Calculations on orthorhombic Sm$_{3}$Rh$_{4}$As$_{4}$ (#71) with DFT-r2SCAN yield an energy of formation of -1.17 eV/atom.

With DFT-r2SCAN, we obtain for monoclinic Sc$_{2}$SnTe$_{4}$ (#12) a lattice thermal conductivity along a at 300 K by the Boltzmann equation in r2SCAN of 0.85 W/(m K), a lattice thermal conductivity along b at 300 K by the Boltzmann equation in r2SCAN of 1.40 W/(m K), a lattice thermal conductivity along c at 300 K by the Boltzmann equation in r2SCAN of 1.02 W/(m K), a free path beyond which half of the heat is carried at 300 K by the Boltzmann equation in r2SCAN of 13.4 nm, a mean lattice thermal conductivity with one isotope of each element at 300 K by the Boltzmann equation in r2SCAN of 1.10 W/(m K) and a share of the heat-carrying phonons' scattering that is by four-phonon collisions at 300 K by the Boltzmann equation in r2SCAN of 10.7 %.

Calculations on tetragonal Ga$_{4}$GeSb$_{2}$Te (#82) with DFT-r2SCAN yield a volume of 27.6 Å³/atom.

Calculations on trigonal Cd$_{2}$TeS (#156) with r²SCAN+rVV10 yield a bulk modulus of 50 GPa.

Calculations on tetragonal Ca$_{2}$ZnN$_{2}$ (#139) with r²SCAN, from the elastic constants yield a longitudinal sound speed of a polycrystal of 6.52 km/s, a shear sound speed of a polycrystal of 3.68 km/s and a Debye temperature from the elastic constants of 478 K.

Experimentally, BPO4 (I-4) has an electronic permittivity of 2.7 (tetragonal I-4, single crystal, in the basal plane, 300 K, FTIR reflectivity). Calculations on cristobalite-type BPO4 (I-4) with r²SCAN0 yield an electronic permittivity of 2.42, a lowest optical vibration at Γ of 241 cm⁻¹ and a highest vibration at Γ, with the longitudinal shift of 1323 cm⁻¹.

Calculations on hexagonal NbVGeC (#186) (spin-orbit: if heavy) with DFT-r2SCAN yield a phonon-limited resistivity at 300 K along the best direction in r2SCAN, with any correction for spin-orbit coupling of 29.43 μΩ cm, a ratio of the highest to the lowest resistivity by direction in r2SCAN, with any correction for spin-orbit coupling of 1.05, a phonon-limited resistivity at 77 K by Ziman's formula in r2SCAN, with any correction for spin-orbit coupling of 2.84 μΩ cm, a rise of the phonon-limited resistivity with temperature at 300 K in r2SCAN, with any correction for spin-orbit coupling of 0.429 % per K, a Drude lifetime of the electrons at 300 K in r2SCAN, with any correction for spin-orbit coupling of 9.3 fs and a plasma energy in r2SCAN, with any correction for spin-orbit coupling of 4.15 eV.

With DFT-HSE06, we obtain for A-site-ordered perovskite SrCu$_{3}$Sn$_{4}$O$_{12}$ a share of the heat-carrying phonons' scattering that is by four-phonon collisions at 300 K by the Boltzmann equation in HSE06 of 4.7 %.

With DFT-r2SCAN, we obtain for CsCu3TiSe4 (P21/m) a volume of 25.0 Å³/atom.

With DFT-r2SCAN, we obtain for orthorhombic PtSiSb (#61) a depth of absorption at 30.4 nm by TDDFT of 21.4 nm, a depth of absorption at 58.4 nm by TDDFT of 18.0 nm, a reflectance at 30.4 nm by TDDFT of 0.46 % and a reflectance at 58.4 nm by TDDFT of 8.2 %.

Measurements on FeCo (Pm-3m) find a density of 8.23 g/cm³ (wairauite, calculated from X-ray cell). With OFR2, we obtain for B2 FeCo (Pm-3m) a density of 8.56 g/cm³ and a states at Fermi level of 0.63 per eV per atom.

With r²SCAN+rVV10, we obtain for monoclinic BaSn$_{3}$S$_{4}$ (#14) a density of 4.89 g/cm³, an energy above competing phases of 27 meV/atom and a cohesive energy of 4.12 eV/atom.

Calculations on orthorhombic Mg$_{3}$Ti$_{2}$O$_{7}$ (#36) with DD-r²SCANH yield an excess of the least direct gap over the band gap by DD-r2SCANH of 0.00 eV.

With HSEsol, we obtain for tetragonal NaZn$_{2}$InTe$_{4}$ (#121) (remark: without LO-TO splitting) a top optical phonon of 209 cm-1.

With DFT-r2SCAN, we obtain for trigonal Na$_{2}$PdC$_{2}$ (#164) a lattice thermal conductivity in its best direction at 300 K by the Boltzmann equation in r2SCAN of 13.18 W/(m K).

Calculations on orthorhombic Li$_{2}$CoSiO$_{4}$ (#33) with r²SCAN+U yield a largest longitudinal piezoelectric strain coefficient of 8.2 pC/N, a largest longitudinal piezoelectric stress coefficient of 0.90 C/m², a largest transverse coefficient e31,f of a clamped film of 0.72 C/m², a hydrostatic piezoelectric coefficient of 0.9 pC/N, a least principal strain coefficient in a field along the polar axis of -4.1 pC/N and a largest piezoelectric shear coefficient of 10.6 pC/N.

With r²SCAN+rVV10, we obtain for monoclinic Cd$_{2}$Zn$_{2}$SeS$_{3}$ (#5) a lattice thermal conductivity along a at 300 K by the Boltzmann equation in r2SCAN of 8.13 W/(m K), a lattice thermal conductivity along b at 300 K by the Boltzmann equation in r2SCAN of 7.49 W/(m K), a lattice thermal conductivity along c at 300 K by the Boltzmann equation in r2SCAN of 7.76 W/(m K), a free path beyond which half of the heat is carried at 300 K by the Boltzmann equation in r2SCAN of 188.4 nm, a mean lattice thermal conductivity with one isotope of each element at 300 K by the Boltzmann equation in r2SCAN of 7.92 W/(m K) and a share of the heat-carrying phonons' scattering that is by four-phonon collisions at 300 K by the Boltzmann equation in r2SCAN of 17.7 %.

With HSE06 with spin-orbit coupling, we obtain for triclinic TlGeF$_{3}$ (#1) an excess of the least direct gap over the band gap by HSE06 with spin-orbit coupling of 0.24 eV and a narrowing of HSE06's band gap by spin-orbit coupling of 0.40 eV.

Calculations on Ba2ZnTeO6 (C2/m) with DFT-r2SCAN yield an electron mass in the lightest direction of 0.35 mₑ, an electron mass in the heaviest direction of 0.61 mₑ, an electrons' distance to the next band at their edge of 1.87 eV, an electrons' least distance to the next band, among the states near their edge of 1.75 eV, a distance from the electrons' edge to the other spin's of 0.00 eV and a hole mass in the lightest direction of 1.61 mₑ.

With DFT-r2SCAN, we obtain for the (10$\bar{1}$2) face of trigonal Ra$_{2}$BaO$_{3}$ (#164) an ionization energy of 2.99 eV.

Calculations on rock-salt LaO (#225) with phonons alone in PBEsol, at 300 K yield a mean free path of electrons at 300 K of 6.0 nm.

Calculations on EuDyCuS3 (Pnma) with DFT-HSE06 (remark: 4f levels left out) yield a calculated least direct gap of 1.43 eV.

Calculations on tetragonal TiVAl$_{2}$ (#123) with DFT-r2SCAN yield a net moment of 0.00 μB/atom.

With DFT-HSE06, we obtain for monoclinic Ca$_{3}$UO$_{6}$ (#14) a calculated band gap of 4.15 eV.

Measurements on La2CuO4 (Cmce) find a volume of 13.58 Å³/atom (diffraction). Calculations on T′-La$_{2}$CuO$_{4}$ with DFT-r2SCAN yield a volume of 14.5 Å³/atom.

Calculations on CaY2O2 (I4/mmm) with r²SCAN+rVV10 yield a width of the clear window above the lowest plasmon of 1.34 eV, a width of the hyperbolic range of photon energy of 0.29 eV, a chroma C* of 49, a lightness L* of 74, a redness a* of -9 and a yellowness b* of 48.

With DFT-HSE06, we obtain for hexagonal W$_{3}$MoSe$_{8}$ (#187) a calculated band gap of 1.43 eV.

With DFT-r2SCAN, we obtain for PbCu2CdSeS3 (Cm) a density of 5.65 g/cm³, an energy above competing phases of 104 meV/atom, a cohesive energy of 3.29 eV/atom and a states at Fermi level of 0.19 per eV per atom.

With DFT-r2SCAN, we obtain for the (102) face of tetragonal UNi$_{2}$Si$_{2}$ (#139) a surface energy of 1.84 J/m2.

Calculations on Zr4BN2 (Cmcm) with DFT-r2SCAN yield a bulk modulus of 199 GPa.

Calculations on tetragonal Cu$_{2}$AlBSe$_{4}$ (#82) with r²SCANh yield a static permittivity of 8.8.

Calculations on the (111) face of orthorhombic ScHf (#51) with DFT-r2SCAN yield a surface energy of 1.63 J/m2.